DFT results

At the GGA-PBEsol level, AlGaIn2S6 (space group R3, no. 146) shows a V/N of 19.7 Å³/atom.
At the HSE06@PBE level, BiSbSeTe2 (space group Pm) (+4.5% shear strain between [010] and [100]) (remark: doubtful: the gap is so narrow that the bands may be crossed or inverted) shows a computed VBM–CBM gap of 0.02 eV.
At the rev-vdW-DF2 level, InBNSb (space group P3m1) shows a V/N of 16.8 Å³/atom.
When Cl3CsCu2 (Cmcm) is measured, the optical gap is 4.33 eV (film, 90 K, optical absorption). At the GGA-PBE level, Cl3CsCu2 (space group Cmcm, no. 63) (under biaxial strain of +1.5% in the (001) plane) shows a computed VBM–CBM gap of 1.79 eV.
As measured, InAs (F-43m) has a formation enthalpy of -58.6 kJ/mol (298 K). At the SCAN level, InAs (space group P4/mmm) (remark: doubtful: it includes the strain energy of another functional's geometry) shows a formation enthalpy of 0.13 eV per atom.
At the GGA-PBE level, ZrSn3S8 (space group R-3m) (+3% biaxial strain in the (0001) plane) shows an elastic strain energy of 10.52 meV per atom and an average in-plane stress (tensile positive) of 2.226 GPa.
At the GGA-PBE level, silicon (space group C2/m, no. 12) shows a wavenumber of the lowest-lying optical phonon at the Brillouin zone centre (negative if imaginary) of 88.26 cm-1.
According to r²SCAN+rVV10, Al2BN4Y (space group Cm, no. 8) (under an applied pressure of 6 GPa) has a computed minimum direct band gap of 2.342 eV.
At the GGA-PBE level, dichromium phosphide (space group I41/amd, no. 141) (remark: doubtful: the average over energy may be far from the value at the Fermi level itself, and can even change the other way) shows a near-Fermi-level density of states (DOS, window half-width ≈ 0.2 eV) of 1.316 states/eV per atom.
At the GGA-PBE level, Mo4S5Se3 (space group Pm, no. 6) (Pm atomic arrangement with 50% mixed pairs) (remark: doubtful: it includes the strain energy of another functional's geometry) shows a formation enthalpy of -0.79 eV per atom.
According to MACE-MPA-0 (machine-learned potential), CHgPd3 (space group Pm-3m, no. 221) has a formation enthalpy of 0.20 eV per atom.
In experiments on Ni2Si (Pnma), a = 4.99, b = 3.72, c = 7.06 Å (diffraction, on the paper's own axes). In experiments on unstrained Ni2Si (orthorhombic, Pnma), the density is 7.4 g/cm³ (298 K). At the GGA-PBEsol level, orthorhombic dinickel silicide (+1% uniaxial strain parallel to [100]) shows an a of 4.955 Å, a cell parameter along the b axis of 3.696 Å, a lattice parameter c of 6.985 Å, a ρ_calc of 7.554 g cm⁻³, a mean nearest-neighbor separation of 2.300 Å and a smallest first-neighbour distance of nickel of 2.287 Å.
According to LAK, YSc2InN4 (space group I-4m2) (-1% biaxial strain in the (001) plane) has a computed VBM–CBM gap of 1.39 eV.
According to r²SCAN, InO3Sc (space group R32, no. 155) (under biaxial strain of +1% in the (0001) plane) has an a of 5.478 Å, a lattice parameter c of 14.39 Å, a ρ_calc of 5.538 g cm⁻³, a mean nearest-neighbor separation of 2.113 Å, a smallest first-neighbour distance of oxygen of 2.091 Å and a longest O bond length in the first coordination shell of 2.279 Å.
According to CHGNet 0.3.0 (machine-learned potential), strontium hexaboride (space group Pm-3m, no. 221) (remark: without LO-TO splitting) has a top zone-centre optical mode of 1080 cm-1.
Experimentally, SnO2 (P42/mnm) has a volume of 11.92 Å³/atom (diffraction). At the LAK level, tetragonal rutile tin dioxide shows a V/N of 12.3 Å³/atom.
According to HSE06@PBE, defect chalcopyrite ZnGa2S4 (space group I-4) (+0.5% uniaxial strain along [100]) has a computed minimum direct band gap of 3.452 eV.
Experiment gives Ge3N4 (phase not stated) a formation enthalpy of -15.7 kcal/mol (298 K). At the DFT-LDA level, phenacite-type germanium nitride (remark: doubtful: it includes the strain energy of another functional's geometry) shows a formation enthalpy of -0.46 eV per atom.
Experimentally, Sb8Te9 (R-3m) has a volume of 31.85 Å³/atom (293 K, diffraction). According to DFT-LDA, Sb8Te9 (space group R-3m) has a V/N of 31.2 Å³/atom.
According to r²SCAN, Sn2Si5Ge (space group P3m1) (-0.5% uniaxial strain along [11-20]) has an elastic strain energy of 0.265 meV per atom and a longitudinal stress in uniaxial tension (+) or compression (−) of -0.636 GPa.
According to GGA-PBEsol, WTiO4 (space group Cmmm) (+2% biaxial strain in the (010) plane) has a longest O bond length in the first coordination shell of 2.021 Å and an out-of-plane strain normal to (010) of -0.854 %.
At the DFT-LDA level, C4Si3W (space group P3m1, no. 156) shows a computed VBM–CBM gap of 0.00 eV.
At the PBE+U level, AlCoCsF6 (space group Imma, no. 74) shows a net magnetic moment μ of 0.33 Bohr magnetons per atom.
As measured, unstrained ZnS (8-layer polytype, P63mc) has a volume of 19.71 Å³/atom (diffraction). At the Stillinger-Weber (force field) level, 8H-ZnS (space group P63mc) (-1% biaxial strain in the (0001) plane) shows a V/N of 19.6 Å³/atom.
At the r²SCAN level, 4H-silicon carbide (under biaxial strain of +1.5% in the (0001) plane) shows an elastic strain energy of 8.649 meV per atom and an average in-plane stress (tensile positive) of 8.734 GPa.
At the GGA-PBE level, Ni7Si4 (space group P-6m2, no. 187) (under biaxial strain of +1% in the (0001) plane) shows a near-Fermi-level density of states (DOS, window half-width ≈ 0.4 eV) of 0.492 states/eV per atom.
At the PBE+D3(BJ) level, Mo2SSe2Te (space group P3m1, no. 156) (under biaxial strain of +0.5% in the (0001) plane) shows a wavenumber of the lowest-lying optical phonon at the Brillouin zone centre (negative if imaginary) of 31.17 cm-1.
At the HSE06@PBE level, a nanosheet of Hf2S3Se (uniaxially strained in-plane by +1.5%, normal to a shortest lattice vector) shows a computed minimum direct band gap of 1.895 eV.
At the MS2 level, AgCl6CsInK (space group I-4m2, no. 119) shows a computed VBM–CBM gap of 1.21 eV.
According to GGA-PBE, TiPtSi2 (space group Pmmm) (remark: doubtful: it includes the strain energy of another functional's geometry) has a formation enthalpy of -0.58 eV per atom.
According to GGA-PBEsol, Fe2Ni5 (space group C2/m, no. 12) (ε_biax = +4.5% in the (001) plane, all other strains zero) has a near-Fermi-level density of states (DOS, window half-width ≈ 0.2 eV) of 1.169 states/eV per atom, a spin polarization near E_F of -70.46 %, a maximum site-projected spin moment of 2.777 μ_B, an elastic strain energy of 57.09 meV per atom and an average in-plane stress (tensile positive) of 17.20 GPa.
At the PW91 level, a nanosheet of Cr3Se4 (+2% uniaxial strain along the shortest lattice vector) shows a near-Fermi-level density of states (DOS, window half-width ≈ 0.2 eV) of 0.467 states/eV per atom, a spin polarization near E_F of 96.38 % and a maximum site-projected spin moment of 3.346 μ_B.